First-principles data

Formula, Symmetry, System, Theory, Remark, Result, experiment
In2Ba2P2O, I4/mmm, -, BLYP, -, density of states within about 0.2 eV of the Fermi level 0.515 states/eV per atom, -
MgRb2Br2Cl2, I4/mmm, -, r2SCAN meta-GGA, -, hole mass (harmonic mean over directions) 1.962 m_e, -
VHf6Sb2, P-62m, pressure: 1.5 GPa, r2SCAN meta-GGA, -, volume 20.8 Å³/atom, -
Ni2MgB2, I4/mmm, -, DFT (PBEsol), -, volume 9.7 Å³/atom, -
LaTaO4, Cmc21, -, MACE-MPA-0 (machine-learned potential), -, volume 14.1 Å³/atom, volume = 13.63 Å³/atom (diffraction)
GaNaP, C2/m, -, PET-OMat-S (machine-learned potential), -, bulk modulus 37 GPa, -
ordered Ta0.5Nb0.5N, Imm2, -, HSE06@PBE, -, calculated smallest direct gap 1.228 eV, -
PtLi2Cl6, Fm-3m, -, DD-RSH-CAM, -, calculated smallest direct gap 4.384 eV, -
ordered Hf1.5Ti0.5CrSi2, Amm2, [100] axis strained uniaxially by -1%, r2SCAN meta-GGA, -, longest distance from Ti to its first shell of neighbours 2.654 Å; mean transverse strain 0.286 %, -
RaCaScPO6, F-43m, on the lattice of RaCaScSbO6, HSE06 hybrid DFT, doubtful, electron effective mass 1.69 m_e, -
Ba2SnO2S2, P21/m, -, HSE06 hybrid DFT, -, calculated band gap 3.44 eV, -
Ba2BiBr, R-3m, -, DFT (PBEsol), -, lowest optical phonon at the zone centre (negative if imaginary) 62.05 cm⁻¹, -
MnRu5Co6, Cmmm, -, PET-OMat-S (machine-learned potential), -, formation energy 0.14 eV/atom, -
Pt7Ti, Fm-3m, -, optB86b-vdW, doubtful: it includes the strain energy of another functional's geometry, formation energy -0.42 eV/atom, -
ScBi3Sb2S9, P3m1, -, vdW-DF2, -, electron effective mass 0.27 m_e, -
Sn3AlY12, P4/mmm, under +3.38% shear between [110] and [001], TM, -, density of states within about 0.4 eV of the Fermi level 1.310 states/eV per atom, -
rock-salt YN, -, under +1.12% shear between [001] and [110], DSH, -, calculated smallest direct gap 1.602 eV, "unstrained YN (Fm-3m): smallest direct gap = 1.45 eV (powder, optical absorption edge)"
InScS3, P2/m, -, SevenNet-0+D3(BJ) (machine-learned potential), -, volume 25.4 Å³/atom, -
C6F4I2, P21/c, "+2% biaxial strain in the (001) plane, other dimensions held", HSE06+D3, -, calculated smallest direct gap 4.014 eV, -
TiTa2SiC4, P3m1, -, DFT (PBEsol), -, density of states within about 0.2 eV of the Fermi level 0.455 states/eV per atom; shear modulus (Hill average) 61.05 GPa; Young's modulus (Hill average) 166.2 GPa; elastic constant C11 308.9 GPa; elastic constant C12 136.7 GPa; elastic constant C13 171.5 GPa, -
La2MgSiS6, R-3, -, GAM, -, calculated band gap 1.27 eV, -
ordered PtS1.5Te0.5, P-1, -, r²SCAN+D3(BJ), -, formation energy -0.45 eV/atom, -
USbTe, P4/nmm, -, DFT (PBEsol), -, calculated band gap 0.00 eV, "band gap = 0 eV (a metal, no gap)"
TiPdNi4, F-43m, +2.4% uniaxial strain along [001], DFT (PBEsol), -, "density of states within about 0.2 eV of the Fermi level 1.076 states/eV per atom; energy relative to the unstrained cell 4.872 meV/atom; uniaxial stress, positive in tension 5.639 GPa", -